{"formula": "InGaPAs", "sg": "Pm", "xc": "HSE06@PBE", "computed band gap [eV]": 1.18}
{"formula": "GeSi2N4", "sg": "I-42d", "xc": "HSE06@PBE", "computed band gap [eV]": 4.83}
{"formula": "MgZnSc4S8", "sg": "F-43m", "xc": "PBE0", "computed band gap [eV]": 2.73}
{"formula": "(10-10)-oriented wurtzite BeO surface", "case": "11.7 Å slab", "xc": "PBEsol", "computed band gap [eV]": 5.77, "experiment": "bulk BeO (wurtzite, P63mc): band gap 10.6 eV"}
{"formula": "cubic BaSnO3", "sg": "Pm-3m", "xc": "HSEsol", "computed band gap [eV]": 2.38, "experiment": "band gap 2.95 eV (cubic perovskite, single crystal, optical transmission)"}
{"formula": "Y4Bi2S3", "sg": "P-6m2", "xc": "r2SCAN", "computed band gap [eV]": 0.00}
{"formula": "FeCoNi", "sg": "Imm2", "xc": "PBE", "computed band gap [eV]": 0.00}
{"formula": "(010)-oriented AgAu2 surface", "sg": "Immm", "case": "10.2 Å slab", "xc": "PBE+D3(BJ)", "computed band gap [eV]": 0.00}
{"formula": "zinc-blende AlAs", "sg": "F-43m", "xc": "HSE06+D3(BJ)", "computed band gap [eV]": 2.18, "experiment": "band gap 2.2 eV (zinc blende, 300 K)"}
{"formula": "(11-20)-oriented HfVN2 surface", "sg": "P-6m2", "case": "5.9 Å slab", "xc": "r2SCAN", "computed band gap [eV]": 0.00}
{"formula": "CrMn2O6", "case": "2D slab", "xc": "HSE06", "computed band gap [eV]": 2.03}
{"formula": "r-BN", "sg": "R3m", "case": "2D slab, 1L", "xc": "PBE0@PBE", "computed band gap [eV]": 6.33, "experiment": "BN (R3m): optical gap 6.15 eV (film, 1 layer, 4 K, deep-UV reflectance contrast)"}